We ran BLYP on tetragonal SiC (P-4m2) (biaxially strained by -1% in the (001) plane) and found that its density of states within about 0.2 eV of the Fermi level is 0.253 states/eV per atom.
When tetragonal CaCuBi (P4/nmm) is calculated with LAK, the density of states within about 0.2 eV of the Fermi level is 0.105 states/eV per atom.
We ran r2SCAN on cubic Ir7Hg (Fm-3m) (biaxially strained by -0.5% in the (111) plane) and found that its density of states within about 0.2 eV of the Fermi level is 0.959 states/eV per atom, its energy relative to the unstrained cell is 1.531 meV/atom and its mean in-plane stress, positive in tension is -3.310 GPa.
We ran rVV10 on rock-salt TaC (biaxially strained by -1.6% in the (001) plane) and found that its density of states within about 0.2 eV of the Fermi level is 0.310 states/eV per atom, its mean Fermi velocity is 9.700 10⁵ m/s, its energy relative to the unstrained cell is 16.51 meV/atom and its mean in-plane stress, positive in tension is -14.37 GPa.
When rhombohedral CaYB2S6 (R-3) (under an applied pressure of 1 GPa) is calculated with TM, the density of states within about 0.2 eV of the Fermi level is 0.711 states/eV per atom.
We ran HSE06 on tetragonal ZrCuGe2 (P4/nmm) and found that its density of states within about 0.2 eV of the Fermi level is 0.279 states/eV per atom.
When tetragonal CrMnAs (P4/nmm) is calculated with PBEsol (remark: doubtful), the density of states within about 0.2 eV of the Fermi level is 1.088 states/eV per atom, the spin polarisation near the Fermi level is -0.39 %, the largest spin moment on one atom is 2.522 μB, the magnetocrystalline anisotropy (positive for an easy axis) is -0.054 meV/atom, the magnetocrystalline anisotropy per volume (positive for an easy axis) is -0.668 MJ/m³ and the orbital moment of the most magnetic element is 0.018 μB. As measured, CrMnAs (Cu2Sb type, P4/nmm) has an ordered moment of 3.14 μB (for Mn, M(II) site, mainly Mn).
When triclinic CuNiPt2 (P-1) is calculated with HSEsol, the density of states within about 0.2 eV of the Fermi level is 0.312 states/eV per atom, the spin polarisation near the Fermi level is -22.03 % and the largest spin moment on one atom is 1.292 μB.
We ran WC on tetragonal Ag5CuO2Te (P4/mmm) and found that its density of states within about 0.2 eV of the Fermi level is 0.147 states/eV per atom.
When orthorhombic MgZr4N5 (Immm) (biaxially strained by -1.5% in the (001) plane) is calculated with r2SCAN, the density of states within about 0.2 eV of the Fermi level is 0.234 states/eV per atom, the energy relative to the unstrained cell is 8.900 meV/atom and the mean in-plane stress, positive in tension is -8.210 GPa.
When tetragonal BaMn2As2 (I4/mmm) (biaxially strained by +1% in the (100) plane) is calculated with PBEsol, the density of states within about 0.2 eV of the Fermi level is 0.198 states/eV per atom, the largest spin moment on one atom is 3.239 μB, the energy relative to the unstrained cell is 1.364 meV/atom and the mean in-plane stress, positive in tension is 1.102 GPa. Measurements on unstrained BaMn2As2 (ThCr2Si2 type, I4/mmm) find an ordered moment of 3.9 μB (for Mn).
We ran r2SCAN on tetragonal TiRu2Ni3Al4 (P4mm) and found that its density of states within about 0.2 eV of the Fermi level is 0.441 states/eV per atom.
When trigonal Cd2ZnO3 (P-3m1) is calculated with LDA, the density of states within about 0.2 eV of the Fermi level is 0.218 states/eV per atom.
We ran r²SCAN+rVV10 on ZrNiPdSi2 (I-4m2) and found that its density of states within about 0.2 eV of the Fermi level is 0.561 states/eV per atom.
When Nb4W2RuCu (R-3m) is calculated with HISS, the density of states within about 0.2 eV of the Fermi level is 0.441 states/eV per atom.
We ran PBEsol on tetragonal V2Sn (I4/mmm) (biaxially strained by +1.5% in the (001) plane) and found that its density of states within about 0.2 eV of the Fermi level is 0.689 states/eV per atom, its mean Fermi velocity is 3.166 10⁵ m/s, its energy relative to the unstrained cell is 5.725 meV/atom and its mean in-plane stress, positive in tension is 3.955 GPa.